Calculated properties

GFN1-xTB (tight binding) predicts that Al3GaP4 [P-43m, #215] has a highest zone-centre vibration of the computed cell of 369.1 cm⁻¹.
RPBE gives a (111) surface slab of Mg3Cd (thickness of about 13 Å, with substitution of the outermost Cd by Sn) (remark: doubtful) a work function of 3.28 eV.
PBEsol gives PdPtSe2S2 [P-1, #2] an energy of mixing from PdSeS and PtSeS in the P21/c structure of 2.537 meV/atom.
PET-OMAD-S (machine-learned potential) predicts that TaMoC2 [P-6m2, #187] has an elastic constant C44 of 158.4 GPa and a Poisson's ratio (Hill average) of 0.258.
MACE-MPA-0+D3(BJ) (machine-learned potential) predicts that BiSb3Se3Te3 [Cm, #8] (remark: without LO-TO splitting) has a top optical phonon of 186 cm-1.
PBE predicts that a (010) slab of Sc4InN5 [Immm, #71] (4.6 Å slab) has an ionization energy of 3.87 eV.
HSE06@PBE gives a 2D sheet of 1T-SnSSe (4 monolayers) (remark: doubtful) an electron affinity of 5.77 eV.
r2SCAN predicts that a 2D sheet of HfSSe [P3m1, #156] (2 monolayers) (remark: doubtful) has an electron affinity of 5.00 eV.
PBE gives a neutral S vacancy defect in Li2Be2GeS [P4mm, #99] (24-atom supercell, referenced to the pure elements) a defect formation energy of 3.08 eV.
PBEsol predicts that a (101) slab of BaCr2As2 [I4/mmm, #139] (11.5 Å slab) (remark: not the ground state) has a surface energy of 1.07 J/m2.
rev-vdW-DF2 gives a 2D sheet of CoO8I2 [R-3, #148] (layer number N = 1) an energy of formation of -0.32 eV/atom.
PBEsol predicts that a (010) slab of CuAl3 [C2/m, #12] (9.8 Å slab) has a mean distance to the nearest neighbour of 2.594 Å, a distance between the film's outermost nuclei of 8.317 Å and a shortest distance between two atoms of 2.479 Å.
r2SCAN predicts that a neutral In-on-Ga antisite defect in InGaMgO4 [R3m, #160] (28-atom supercell, referenced to the pure elements) has a defect formation energy of 1.36 eV.
LAK gives Sr4AlIn3Sn4 [P3m1, #156] (remark: doubtful: it includes the strain energy of another functional's geometry) an energy of mixing from SrInSn and SrAlSn in the P63/mmc structure of 8.929 meV/atom.
PBE predicts that a (001) slab of orthorhombic nickel germanide (8.6 Å slab) has a density of states within about 0.2 eV of the Fermi level of 0.489 states/eV per atom.
HSE06@PBE gives a neutral O vacancy (site 1 of 6) in SnSiGeO6 [P1] (27-atom cell) a calculated widest gap near the Fermi level of 4.342 eV and a calculated gap between filled and empty levels of 4.342 eV.
SevenNet-l3i5 (machine-learned potential) predicts that a neutral Sc vacancy defect in ScInN2 [R-3m, #166] (28-atom supercell, referenced to the pure elements) has a defect formation energy of 5.94 eV.
PBE predicts that Al12P10SbAs [Amm2, #38] has an energy of formation of -0.56 eV/atom.
PBEsol gives a (100) slab of silver selenide [P212121, #19] (6.7 Å slab) a calculated band gap of 0.46 eV. Experiment gives bulk Ag2Se (P212121) a band gap of 0.2 eV (polycrystal).
PBE predicts that a (110) slab of cubic boron arsenide [F-43m, #216] (10.2 Å slab) has a surface energy of 1.46 J/m2.
MACE-MPA-0 (machine-learned potential) predicts that a (001) slab of tantalum(V) nitride [Cmcm, #63] (5.1 Å slab) has a surface energy of 1.82 J/m2.
HSE06@PBE predicts that a 2D sheet of indium monotelluride [R3m, #160] (2 monolayers) has a calculated band gap of 1.48 eV. As measured, InTe (P63/mmc) has a band gap of 2.1 eV (film, 1 layer, scanning tunnelling spectroscopy).
LDA gives the (100) surface of LiGaO2 [Pna21] (13.5 Å film) (remark: doubtful: it includes the strain energy of another functional's geometry) a surface energy of 1.74 J/m2.
PBE+D3(BJ) predicts that the (010) surface of Al3AsSb2 [Imm2] (12.7 Å film) has an electron affinity of 4.17 eV.
PBE gives ScZnSi [P-6m2, #187] a lattice constant a of 4.188 Å and a lattice constant c of 3.263 Å.
PBE+D3(BJ) gives In substituting for Cd in CdCl2 [C2/m] (1 in 12) a lattice constant a of 6.714 Å, a lattice constant b of 3.876 Å, a lattice constant c of 6.241 Å, a mean distance from the doped site to its 6 nearest neighbours of 2.769 Å and a change in volume per atom of 1.018 %.
revPBE gives a (010) slab of GeSi3 [Imm2, #44] (19.2 Å film with H-terminated surfaces) a calculated smallest direct gap of 0.665 eV.
PBEsol gives a (11-20) slab of Ti2Co2NiSi4 [P3m1, #156] (3.7 Å slab) a surface energy of 1.89 J/m2.
HSE06@PBE predicts that Ru at the Nb position in K2TaNbO6 [P4/mmm, #123] (1 in every 4 substituted) has a calculated gap between filled and empty levels of 1.967 eV, a net spin moment of the cell of 3 μB and a largest spin moment on one atom of 1.772 μB.
HSE06 gives zinc oxide [P63mc, #186] a calculated widest gap near the Fermi level of 2.431 eV and a calculated gap between filled and empty levels of 2.431 eV. Experimentally, ZnO (phase not stated) has a band gap of 3.44 eV (direct, extrapolated to 0 K).
PBEsol gives Zn4S3O [P-43m, #215] a lattice constant a of 5.155 Å, a density of 4.529 g/cm³, a mean distance to the nearest neighbour of 2.138 Å and a mean distance from O to its 4 nearest neighbours of 2.037 Å.
PBE gives a neutral Li vacancy defect (site 1 of 2) in Li2Zn [Cm, #8] (Zn-rich limit, 27-atom supercell) a defect formation energy of 0.56 eV.